First-principles data

compound; space group; functional; calculated band gap Eg [eV]; experiment
CuAu-ordered Ga2AsP; P-4m2; G0W0 with spin-orbit coupling; 1.97; GaP0.5As0.5 (alloy, F-43m): band gap = 2.05 eV
monoclinic Sc5HfN5; C2/m; DFT (r2SCAN); 0.00; -
monoclinic LiScGe2O6; P21/c; DFT (r2SCAN); 4.53; -
Ba2In2O5; Ima2; DD-r2SCANH with spin-orbit coupling; 3.09; optical gap = 2.94 eV (at an unstated temperature, by diffuse reflectance spectroscopy, on a polycrystal)
orthorhombic Sr3Hf2O7; Ccce; r2SCAN+rVV10; 4.80; -
monoclinic Hf8C2N3; C2/m; DFT (r2SCAN); 0.00; -
Ca2SnO4; Pbam; DFT (r2SCAN); 3.51; band gap = 5.05 eV
monoclinic Hg3ZrTe2Cl6; P21/c; hybrid DFT (HSE06); 3.66; -